{"compound": "Br5Ca2SbSr2", "space_group": "Immm", "system": "start: r²SCAN", "method": "GW (G₀W₀@r2SCAN)", "computed VBM–CBM gap [eV]": 2.96}
{"compound": "Bi2S3", "space_group": "P-3m1", "method": "hybrid DFT (HSE06)", "computed VBM–CBM gap [eV]": 1.35, "measured": "Bi2S3 (orthorhombic, Pnma): band gap 1.3 eV"}
{"compound": "cubic GaP", "method": "hybrid DFT (HSE06)", "computed VBM–CBM gap [eV]": 2.26, "measured": "band gap 2.26 eV (zinc blende, indirect)"}
{"compound": "LaAsS", "space_group": "Pnma", "method": "DFT (r2SCAN)", "computed VBM–CBM gap [eV]": 0.00}
{"compound": "LiAuC2", "space_group": "P-6m2", "method": "hybrid DFT (HSE06)", "computed VBM–CBM gap [eV]": 2.01}
{"compound": "CrO3", "space_group": "P3121", "method": "hybrid DFT (HSE06)", "computed VBM–CBM gap [eV]": 3.29, "measured": "CrO3 (Ama2): band gap 2.0 eV"}
{"compound": "H6RuSr2", "space_group": "Fm-3m", "method": "DD-r2SCANH with spin-orbit coupling", "computed VBM–CBM gap [eV]": 4.57}
{"compound": "Pd2BiTe", "space_group": "P-6m2", "method": "DFT (r2SCAN)", "computed VBM–CBM gap [eV]": 0.00}
{"compound": "InIrLiNb", "space_group": "F-43m", "method": "hybrid DFT (HSE06)", "computed VBM–CBM gap [eV]": 1.09}
{"compound": "K3ZnH5", "space_group": "I4/mcm", "method": "hybrid DFT (HSE06)", "computed VBM–CBM gap [eV]": 4.81}
{"compound": "Ir3NaO9", "space_group": "P-3m1", "method": "DFT (r2SCAN)", "computed VBM–CBM gap [eV]": 0.00}
{"compound": "Ag3BrTe", "space_group": "R3", "method": "hybrid DFT (HSE06)", "computed VBM–CBM gap [eV]": 1.68}